Computed values

Within HSE03, a sheet of CrSBr [Pmmn] (2 layers) is found to have an ionization energy of 6.79 eV. Within DFT-PBEsol, the (0001) surface plane of beta-Si₃N₄ [P6₃/m, No. 176] (t_film = 5.8 Å) is found to have an ionization energy of 6.23 eV. The (110) surface of ZnTe [F-43m] (13.1 Å film) was studied in DFT-PBE, where its ionization energy equals 5.19 eV. In experiments on the (110) surface of ZnTe (F-43m), the ionisation energy is 5.76 eV ((110) face). Within DFT (LDA), the (112̄0) surface plane of ordered Mg₀.₅Zn₀.₅O [P3m1, No. 156] (t_film = 6.6 Å) is found to have an ionization energy of 6.13 eV. Within DFT (r2SCAN), the (112̄0) surface plane of In₅NAs₄ [R3m, No. 160] (t_film = 8.5 Å) is found to have an ionization energy of 5.27 eV. The (11-20) surface of Pb3Sn2S2Se3 [R-3m] (4.3 Å film) was studied in DFT-PBEsol, where its ionization energy equals 4.82 eV. The (100) surface plane of orthorhombic ZnGeN₂ [Pna2₁, No. 33] (t_film = 5.5 Å) was studied in PBE+D3(BJ), where its ionization energy equals 5.66 eV. Within HSE06@PBE, the (100) surface plane of t-HfO₂ (t_film = 3.6 Å) is found to have an ionization energy of 7.38 eV.